| crystal | symmetry | measured | functional | result |
|---|---|---|---|---|
| CuBa2O2Se | P4/mmm | - | HSE06 | largest absolute integrated magnetization in any Cu atomic sphere 0.66 Bohr magnetons |
| YFeF6 | Fm-3m | - | HSE06 | largest absolute integrated magnetization in any Fe atomic sphere 4.16 Bohr magnetons |
| Pb2Mn(HF2)F8 | P-1 | - | HSE06 | largest absolute integrated magnetization in any Mn atomic sphere 2.52 Bohr magnetons; largest absolute integrated magnetization in any F atomic sphere 0.17 Bohr magnetons; largest absolute integrated magnetization in any Pb atomic sphere 0.10 Bohr magnetons |
| IrBa2O6 | P6_3mc | - | HSE06 | largest absolute integrated magnetization in any Ir atomic sphere 0.40 Bohr magnetons |
| MoLi2Na2O4 | P-1 | - | HSE06 | largest absolute integrated magnetization in any Mo atomic sphere 1.07 Bohr magnetons |
| CrGaCdO4 | Imma | - | HSE06 | largest absolute integrated magnetization in any Cr atomic sphere 2.51 Bohr magnetons |
| V2P3O12 | P-1 | - | HSE06 | largest absolute integrated magnetization in any V atomic sphere 0.79 Bohr magnetons |
| VMnRb2F6 | Fm-3m | - | HSE06 | largest absolute integrated magnetization in any Mn atomic sphere 4.27 Bohr magnetons; largest absolute integrated magnetization in any V atomic sphere 2.28 Bohr magnetons |
| RhTlRbF6 | P312 | - | HSE06 | largest absolute integrated magnetization in any Rh atomic sphere 0.25 Bohr magnetons; largest absolute integrated magnetization in any Tl atomic sphere 0.17 Bohr magnetons |
| Co4Li3O8 | R-3m | - | HSE06 | largest absolute integrated magnetization in any Co atomic sphere 1.01 Bohr magnetons |
| MnMg3O4 | Pmmm | - | HSE06 | largest absolute integrated magnetization in any Mn atomic sphere 4.18 Bohr magnetons |
| Mo3Ca2O8 | P6_3mc | - | HSE06 | largest absolute integrated magnetization in any Mo atomic sphere 1.09 Bohr magnetons; largest absolute integrated magnetization in any O atomic sphere 0.13 Bohr magnetons |
| C12H8CuN4O2 | P-1 | - | HSE06 | largest absolute integrated magnetization in any Cu atomic sphere 0.72 Bohr magnetons |
| WScO4 | Cmmm | - | HSE06 | largest absolute integrated magnetization in any W atomic sphere 0.44 Bohr magnetons |
| MnCrTiP3O12 | R3c | - | HSE06 | largest absolute integrated magnetization in any Mn atomic sphere 4.34 Bohr magnetons; largest absolute integrated magnetization in any Cr atomic sphere 2.41 Bohr magnetons |
| InCrWO6 | P-31c | - | HSE06 | largest absolute integrated magnetization in any Cr atomic sphere 2.44 Bohr magnetons |
| NiPbTl2O6 | C2 | - | HSE06 | largest absolute integrated magnetization in any Ni atomic sphere 1.69 Bohr magnetons |
| VCaRbBr6 | P312 | - | HSE06 | largest absolute integrated magnetization in any V atomic sphere 1.85 Bohr magnetons |
| SrMo(PO4)2 | P-1 | - | HSE06 | largest absolute integrated magnetization in any Mo atomic sphere 1.06 Bohr magnetons |
| Ca5Co2Sc2O12 | C2 | - | HSE06 | largest absolute integrated magnetization in any Co atomic sphere 1.03 Bohr magnetons |
| C8H14CuN4O6 | P2_1 | - | HSE06 | largest absolute integrated magnetization in any Cu atomic sphere 0.73 Bohr magnetons |
| Fe2Cu2Ge4O13 | P2_1/m | ordered moment = 3.62 μB (for Fe, at 1.5 K, by neutron diffraction, on a single crystal), ordered moment = 0.38 μB (monoclinic, antiferromagnetic state, for Cu, 1.5 K, neutron diffraction) | HSE06 | largest absolute integrated magnetization in any Fe atomic sphere 4.04 Bohr magnetons; largest absolute integrated magnetization in any Cu atomic sphere 0.76 Bohr magnetons |
| CoCl2·4H2O | P2_1/c | - | HSE06 | largest absolute integrated magnetization in any Co atomic sphere 2.63 Bohr magnetons |
| V2HfMnO6 | P1 | - | HSE06 | largest absolute integrated magnetization in any Mn atomic sphere 4.16 Bohr magnetons; largest absolute integrated magnetization in any V atomic sphere 1.54 Bohr magnetons |
| Ti9O17 | P-1 | - | HSE06 | largest absolute integrated magnetization in any Ti atomic sphere 0.60 Bohr magnetons |
| VZn2O4 | Imma | - | HSE06 | largest absolute integrated magnetization in any V atomic sphere 0.79 Bohr magnetons |
| CuCoAlO4 | P4122 | - | HSE06 | largest absolute integrated magnetization in any Co atomic sphere 2.46 Bohr magnetons; largest absolute integrated magnetization in any Cu atomic sphere 1.06 Bohr magnetons; largest absolute integrated magnetization in any O atomic sphere 0.24 Bohr magnetons |
| Cr2MnTeO8 | Cmmm | - | HSE06 | largest absolute integrated magnetization in any Mn atomic sphere 2.58 Bohr magnetons; largest absolute integrated magnetization in any Cr atomic sphere 2.38 Bohr magnetons |
| K5Ce2(SO4)6·H2O | Cc | - | HSE06 | largest absolute integrated magnetization in any Ce atomic sphere 0.53 Bohr magnetons |
| AuCu2F6 | P-1 | - | HSE06 | largest absolute integrated magnetization in any Cu atomic sphere 0.78 Bohr magnetons; largest absolute integrated magnetization in any Au atomic sphere 0.48 Bohr magnetons |
| NaCo3(HPO4)2(PO4) | C2/c | - | HSE06 | largest absolute integrated magnetization in any Co atomic sphere 2.68 Bohr magnetons |
| UHgK2Cl6 | R3 | - | HSE06 | largest absolute integrated magnetization in any U atomic sphere 1.87 Bohr magnetons |